formula; symmetry; case; functional; remark; total magnetic moment per atom [μ_B/atom]; measured
TiYO₃; P3m1, No. 156; -; DFT (PBE); -; 0.20; TiYO3 (phase not stated): saturation moment per atom 0.168 μB (single crystal, 4.2 K)
Co₃Sn₂; R3̄m, No. 166; ε_biax = +3% in the (0001) plane; DFT (PBE); -; 0.28; -
Ni2CuAg; Amm2; -; DFT (PBEsol); -; 0.06; -
Cr2Zn9Si3; P-3m1; -; DFT (PBE); -; 0.00; -
CoO2; -; sheet, +0.8% uniaxial strain in its plane, at right angles to a shortest lattice vector; DFT (PBEsol); -; 0.33; -
MoFe₂B₄; Immm, No. 71; +2.25% (100) biaxial strain, out-of-plane dimension fixed; DFT-LDA; -; 0.20; -
Mn6GaSnC2; P4/mmm; -; rSCAN; -; 1.63; -
Fe₂Ga; Cmmm, No. 65; at p = 9 GPa; DFT (PBEsol); -; 0.00; -
RuAg; Cmmm, No. 65; -; DFT (PBE); -; 0.29; -
Fe₅ZnO₈; F4̄3m, No. 216; uniaxially strained by +1% along [111]; DFT (PBEsol); not the ground state; 0.57; unstrained Zn0.5Fe2.5O4 (alloy, spinel, Fd-3m): saturation moment per atom 0.829 μB
NbReS2Se2; P-6m2; -; revTPSS; -; 0.07; -
CdMnSe₂; Pm, No. 6; -; DFT (PBEsol); -; 0.00; -
PbFe₂SnO₆; R3, No. 146; uniaxially strained by -1.6% along [0001]; DFT (PBEsol); -; 0.00; -
R-phase BiFeO₃; -; -; AM05; -; 0.00; BiFeO3 (perovskite): saturation moment per atom 0.01 μB (in a saturating field, 5 K, weak ferromagnetism of canted antiferromagnet, epitaxial film, SQUID magnetometry)
KNa₄CoO₄; Pmn2₁, No. 31; -; r2SCAN meta-GGA; -; 0.00; -
FePt; Imm2, No. 44; -; DFT (PBEsol); -; 1.58; FePt (P4/mmm): saturation moment per atom 1.7 μB (magnetization)